DFT results

With HISS, we obtain for a (110)-oriented monoclinic Pd2Au8Ag surface (C2/m) (7.8 Å film) a density of states N(E) averaged over approximately E_F ± 0.2 eV of 0.182 states/eV per atom. As measured, undoped ZrSiO4 (I41/amd) has a band gap of 7.1 eV (estimate from synchrotron-excited luminescence spectra). Calculations on Rh(Si) in zircon (ZrSiO4) (12.5% Rh) with HSE06 yield a calculated max. energy gap near E_F of 2.520 eV, a calculated electronic gap between occupied and empty levels of 2.520 eV, a net μ_spin per cell of 1 μ_B and a largest single-site spin moment (m_max) of 0.511 μ_B. In experiments on FeSi2 (Cmce), the work function is 4.7 eV (film, ultraviolet photoelectron spectroscopy). Calculations on a (110)-oriented tetragonal FeSi2 surface (P4/mmm) (5.7 Å film) with r2SCAN yield a work function φ of 4.91 eV. With HSE06, we obtain for a (110)-oriented cubic SnPtGe surface (F-43m) (8.8 Å film) a calculated E_gap of 0.00 eV. Calculations on a two-dimensional crystal of triclinic Be2H3BO5 (P1) (2 layers) with rVV10 (remark: doubtful) yield a work function φ of 2.59 eV. With r2SCAN, we obtain for monoclinic K4Si2AsP3 (Cm) a B_0 of 26 GPa. With r2SCAN, we obtain for W(Sn) in tetragonal RuSn2 (I4/mcm) (25% W) an a-axis lattice constant of 6.229 Å, a c of 5.784 Å, an average bond length at the dopant site (15 nearest neighbors) of 3.192 Å and a change in average atomic volume of -4.480 %. Calculations on a two-dimensional crystal of LiSnBr3 with HSE03 yield an ionization energy of 6.89 eV. With r2SCAN, we obtain for monoclinic NiAu2Sn4 (C2/m) a mean atomic volume of 21.8 Å³/atom. Calculations on a (110)-oriented monoclinic MgTl2Cl4 surface (C2/m) (10.8 Å film) with PBEsol yield an ionization energy of 6.19 eV. With TASK, we obtain for monoclinic MgCd2ZnTe4 (Cm) an electron effective mass of 0.17 m_e. With PBEsol, we obtain for tetragonal CaAgCu4 (I-4m2) a mean atomic volume of 14.6 Å³/atom. Calculations on hexagonal MnFe (P-6m2) with MEAM (force field) yield a mean atomic volume of 12.0 Å³/atom. As measured, UPO4Cl (Cmcm) has a = 5.229, b = 11.709, c = 6.999 Å (single crystal, crystal structure determination, on the paper's own axes). Calculations on orthorhombic UPO4Cl (Cmcm) with PBEsol yield an a-axis lattice constant of 5.212 Å, a b-axis length of 11.70 Å and a c of 6.970 Å. With r2SCAN, we obtain for a (001)-oriented monoclinic Sr2SnS3 surface (C2/c) (15.9 Å film) an ionization energy of 3.68 eV. Calculations on the (100) surface of SrPdAgAs2 (P4/nmm) (8.8 Å film) with r2SCAN+D3(BJ)-ATM yield a density of states N(E) averaged over approximately E_F ± 0.2 eV of 0.332 states/eV per atom. With r2SCAN, we obtain for the (110) surface of K2YO6I (Fm-3m) (8.7 Å film) a conduction band minimum below the vacuum level of 3.69 eV. With LDA, we obtain for the (001) surface of FeCoNi3 (Cmcm) (13.9 Å film) a work function φ of 4.77 eV. Calculations on Si(P) (next to 1 B) in orthorhombic Ga2B3P5 (Imm2) (1 in 15) with HSE06 (remark: doubtful) yield a net μ_spin per cell of 0.000 μ_B and a largest single-site spin moment (m_max) of 0.000 μ_B. Calculations on the (110) surface of Zr5Ru (P4/mmm) (4.6 Å film) with HSE06 yield a work function φ of 3.87 eV. With r2SCAN, we obtain for tetragonal CdIn2SiAs4 (I-42m) an electron effective mass of 0.04 m_e. Calculations on a (11-20)-oriented rhombohedral NiAgCu2 surface (R-3m) (3.9 Å film) with HSE06 (remark: doubtful: it includes the strain energy of another functional's geometry) yield an E_surf of 0.96 J/m^2. Experimentally, CsCuS4 (P212121) has a = 5.25, b = 8.709, c = 13.45 Å (diffraction, on the paper's own axes). With PBEsol, we obtain for orthorhombic CsCuS4 (P2_12_12_1) an a-axis lattice constant of 5.166 Å, a b-axis length of 8.740 Å and a c of 13.53 Å. Calculations on a (001)-oriented orthorhombic InTeS surface (Cmcm) (14.2 Å film) with LDA yield an E_surf of 0.28 J/m^2. With r2SCAN, we obtain for a neutral vanadium antisite on the Mo site in rhombohedral V3Mo2 (R-3m) (35-atom cell) a density of states N(E) averaged over approximately E_F ± 0.4 eV of 0.983 states/eV per atom. Calculations on triclinic K4LiAg3Ti2S8 (P1) with PBEsol yield an E_onset (α = 10 μm⁻¹) of 2.021 eV, a 589 nm reflectivity of 24.74 %, a refractive index at 589 nm of 2.852, a k (589 nm) of 0.567, a refractive index at 193 nm of 1.912 and a k (193 nm) of 1.279. Calculations on Sb(i)⁰ in triclinic In7As2Sb5 (P1) (42-atom cell) with HSE12s (remark: doubtful: the step to a band edge, which was taken from another method's bands, may not hold here) yield a calculated electronic gap between occupied and empty levels of 0.120 eV. Calculations on FeCo5Pd2 (P3m1) with HSE06 (remark: doubtful: it includes the strain energy of another functional's geometry) yield an E_f of -0.04 eV per atom. Calculations on a (11-20)-oriented trigonal CsCaSbCl6 surface (P312) (3.5 Å film) with HSE06 yield a conduction band minimum below the vacuum level of 3.79 eV. With SevenNet-l3i5 (machine-learned potential), we obtain for Cd(Zn)⁰ in tetragonal CdZnO2 (P-4m2) (32-atom cell, from the pure elements) a formation enthalpy of 0.94 eV. Calculations on a two-dimensional crystal of Sn3S4Se2 with PBEsol yield a conduction band minimum below the vacuum level of 5.22 eV. Calculations on trigonal Na2TeF6 (P312) with WC yield a calculated E_gap of 3.67 eV.